NbSiC2 [P3m1] / r²SCAN (remark: without LO-TO splitting) / highest optical phonon frequency at Γ 790 cm⁻¹
hexagonal Na₆SiO [No. 187] / GGA-PBE / computed energy gap 0.00 eV
zinc-blende AlP / GGA-PBE / orientationally averaged electronic relative permittivity εr,∞ 8.118 / mean long-wavelength refractive index 2.849 / birefringence n∥ − n⊥ relative to the optic axis 0.000; vs experimental value: electronic permittivity = 7.54, refractive index = 3 (zincblende, 300 K)
monoclinic PtNi₃Ge₂Si₂ [No. 6] / SevenNet-l3i5 (machine-learned potential) / B0 147 GPa
monoclinic Mg₂Sn₂S₃Se [No. 6] / rev-vdW-DF2 / hole eff. mass (directional harmonic avg.) 0.333 m₀
Ru2PtPdSi8 [R3m], at 6 GPa / GGA-PBEsol / cell volume per atom 14.8 Å³/atom
orthorhombic SrRuO₃ [No. 62], +2.4% biaxial strain in the (100) plane / r²SCAN / cell volume per atom 12.3 Å³/atom; vs experimental value: unstrained SrRuO3 (Pnma): volume = 12.08 Å³/atom (diffraction)
cubic TlPbI₃ [No. 221] / BLYP / Poisson's ratio (Voigt–Reuss–Hill average) 0.338
hexagonal TaHfS₂Se₂ [No. 187] / rev-vdW-DF2 / E_f -1.12 eV atom⁻¹
Sn₂TeSSe₂, freestanding sheet, -0.75% biaxial strain in its plane / GGA-PBE / mean nearest-neighbour distance 2.713 angstrom / thickness excluding van der Waals radii 3.537 angstrom / minimum distance from Se to its nearest neighbors 2.724 angstrom / largest Se–ligand distance in the first coordination shell 2.768 angstrom
tetragonal HfVO₄ [No. 119], -2% biaxial strain in the (001) plane / GGA-PBE / computed energy gap 0.00 eV
VPt₂Se₆, freestanding sheet / GGA-PBE / unit-cell parameter a 3.644 angstrom / b-axis lattice constant 18.92 angstrom / mean nearest-neighbour distance 2.527 angstrom / thickness excluding van der Waals radii 2.919 angstrom
tetragonal Ba₈As₄OH₂ [No. 139] / GGA-PBEsol / θD^el 209.2 K
FePd [R-3m] / GGA-PBE / min. optical phonon freq. at Γ (imag. as negative) 110.5 cm⁻¹
tetragonal LiOH [No. 129], +2% biaxial strain in the (001) plane / PBE+D3(BJ) / hole eff. mass (directional harmonic avg.) 1.810 m₀ / strain-induced change in total energy 1.269 meV/atom / avg. in-plane stress (+ = tension) 1.448 GPa
GeSi4C4Sn [Imm2], -1% biaxial strain in the (001) plane / GGA-PBE / average DOS within approximately ±0.2 eV of the Fermi level 0.095 states/eV per atom / strain-induced change in total energy 2.485 meV/atom / avg. in-plane stress (+ = tension) -2.995 GPa